HSE06 predicts that Rb2CdO2 (Ibam) has a mean atomic volume of 22 Å³/atom. Measurements on MnSnF6 (R-3) find a volume of 14.93 Å³/atom (diffraction). r2SCAN predicts that cubic MnSnF6 (Fm-3m, No. 225) (remark: not the ground state) has a mean atomic volume of 17 Å³/atom. r²SCAN+SOC gives orthorhombic Rb2PdS2 (Immm, No. 71) (uniaxial [100] strain of +0.5%) a mean atomic volume of 27 Å³/atom. optB88-vdW predicts that trigonal Nb6C2N (P312, No. 149) has a mean atomic volume of 14 Å³/atom. Measurements on BBr3 (P63/m) at ambient pressure find a volume of 30.65 Å³/atom (diffraction). HSE06+D3 gives hexagonal boron bromide (P63/m, No. 176) (4 GPa) a mean atomic volume of 25 Å³/atom. r²SCAN+rVV10 gives monoclinic ordered Hf0.5Zr0.5PtSe2Te2 (C2/m, No. 12) a mean atomic volume of 25 Å³/atom. LDA gives orthorhombic ordered Al0.5Ga0.5P (Pmn21, No. 31) a mean atomic volume of 21 Å³/atom. PBEsol gives Zn2InSb2 (P-3m1) a mean atomic volume of 24 Å³/atom.